In2Co2Ir2FeMn [P-4m2, No. 115], P-4m2 ordering, 67% unlike pairs by vdW-DF2 -> density of states within about 0.4 eV of the Fermi energy 0.693 states/eV per atom, spin polarisation near the Fermi level 1.42 %, largest local magnetic moment (spin contribution) 3.367 μ_B
La8Sb3As2S3 [C2/m, No. 12], -0.5% axial strain in the [001] direction by HSE -> density of states within about 0.4 eV of the Fermi energy 0.300 states/eV per atom, energy difference ΔE with respect to the unstrained lattice 0.206 meV per atom, σ (uniaxial, tension positive) -0.430 GPa
TaLaMg2O6 [C2/m, No. 12] by r²SCAN -> calculated energy band gap 3.68 eV
PbTi2SnO6 [Amm2], -1% uniaxial strain along [100] by DD-r2SCANH -> calculated energy band gap 2.93 eV
Ag3Pt6Ir [P3m1, No. 156] by AM05 (remark: doubtful) -> density of states within about 0.2 eV of the Fermi energy 1.065 states/eV per atom
Al4PtNiCo4Ir2Ti4 [I-42m, No. 121], +1% axial strain in the [001] direction by r²SCAN -> density of states within about 0.4 eV of the Fermi energy 0.332 states/eV per atom, spin polarisation near the Fermi level 71.12 %, largest local magnetic moment (spin contribution) 1.460 μ_B, energy difference ΔE with respect to the unstrained lattice 0.698 meV per atom, σ (uniaxial, tension positive) 1.814 GPa
CuAu2 [Fmmm, No. 69], I4/mmm ordering by optB88-vdW -> density of states within about 0.4 eV of the Fermi energy 0.276 states/eV per atom
Y4La4Ba [I4/mmm, No. 139], in the unit cell of BaEu4Y4 by r²SCAN -> elastic constant C33 30.79 GPa, elastic constant C44 23.53 GPa, Voigt-Reuss-Hill Poisson ratio ν_VRH 0.280, longitudinal acoustic velocity (polycrystalline average) 2.750 km/s, polycrystalline transverse sound velocity 1.520 km/s, Debye temperature (elastic) 148.9 K
Co3Mn [P-6m2], on the lattice of Co3Pt by GGA-PBEsol -> net magnetic moment μ 1.97 μ_B/atom [experiment: unstrained Co0.75Mn0.25 (alloy, Fm-3m): saturation moment per atom 0.5 μB (magnetisation)]
Ba3CoV2O9 [P-3m1] by GGA-PBEsol -> V/N 12.1 Å3/atom
GaAuCu2Se4 [I-42m, No. 121] by r²SCAN -> V/N 22.2 Å3/atom
quadruple perovskite Cu3Cr4YO12 by r²SCAN (remark: doubtful) -> density of states within about 0.4 eV of the Fermi energy 0.349 states/eV per atom, spin polarisation near the Fermi level 60.88 %, Voigt–Reuss–Hill shear modulus 117.1 GPa, Hill-averaged Young's modulus 302.0 GPa, elastic constant C11 395.7 GPa, elastic constant C12 161.2 GPa
NaBaZnBi [F-43m] by GGA-PBEsol -> effective mass of electrons 0.17 m_0
InCsAs [C2/m, No. 12] by r²SCAN (remark: doubtful) -> effective mass of electrons 0.28 m_0
Sc2YAs3 [I4/mmm, No. 139] by vdW-DF3-opt1 -> density of states within about 0.2 eV of the Fermi energy 0.125 states/eV per atom
ZnPb2SeTe2 [I4/mmm, No. 139] by HISS -> calculated minimum direct energy gap 1.309 eV
In3Au4La [P4/mmm, No. 123] by TM -> density of states within about 0.2 eV of the Fermi energy 0.503 states/eV per atom
HfMo2O8 [P-3m1] by sX-LDA (remark: doubtful) -> m_h* (harmonic average over directions) 4.399 m_0
Ti2ZrBa3O9 [Amm2, No. 38], +0.5% equibiaxial strain in (001) by evGW0@r2SCAN -> calculated energy band gap 3.81 eV
ordered Mg0.5Zn0.5Al2O4 [F-43m, No. 216], at 8 GPa by PBEsol+SOC -> calculated minimum direct energy gap 4.776 eV
GeS2 [P42/nmc, No. 137], +3% axial strain in the [001] direction by HSE06+D3 -> calculated energy band gap 2.41 eV [experiment: unstrained GeS2 (amorphous, glass): optical gap 3.2 eV (approximate)]
Sr2TeSe2 [I4/mmm, No. 139], at 4 GPa by r²SCAN -> effective mass of electrons 0.31 m_0
Cu3CaSi2 [P6/mmm, No. 191] by SevenNet-l3i5 (machine-learned potential) (remark: without LO-TO splitting) -> highest phonon wavenumber at q = 0 (without LO–TO splitting) 324 cm^-1
Pt2PbGa2 [P63/mmc], on the lattice of Pt2PbSi2 by GGA-PBEsol -> density of states within about 0.2 eV of the Fermi energy 0.343 states/eV per atom
HfCd6O8 [Fm-3m, No. 225], at 2 GPa by GGA-PBEsol -> V/N 13.5 Å3/atom
Nb5Si3 [I4/mcm, No. 140] by BEEF-vdW -> calculated energy band gap 0.00 eV [experiment: band gap 0 eV (metallic, no gap)]
Al2CuCoAg2Ti2 [P-4m2, No. 115] by PET-OMat-S (machine-learned potential) -> E_form -0.20 eV per atom
C5FeO5 [C2/c, No. 15], at 3 GPa by r2SCAN+D3(BJ) (remark: doubtful) -> m_h* (harmonic average over directions) 5.314 m_0
CuFeHf2 [P4/mmm, No. 123] by GGA-PBEsol -> V/N 15.6 Å3/atom
PtCaO3 [P63mc, No. 186] by r2SCAN+rVV10 -> effective mass of electrons 3.03 m_0
Fe4MoTa [P-3m1, No. 164], +1.2% equibiaxial strain in (0001) by GGA-PBEsol (remark: doubtful) -> density of states within about 0.4 eV of the Fermi energy 1.292 states/eV per atom, spin polarisation near the Fermi level -1.60 %, largest local magnetic moment (spin contribution) 1.225 μ_B, energy difference ΔE with respect to the unstrained lattice 4.557 meV per atom, half-trace of the in-plane stress tensor (compression negative) 4.780 GPa
Ni3CoFe3Mn [Imm2, No. 44], in the unit cell of MnFe3PtNi3 by optPBE-vdW -> net magnetic moment μ 1.69 μ_B/atom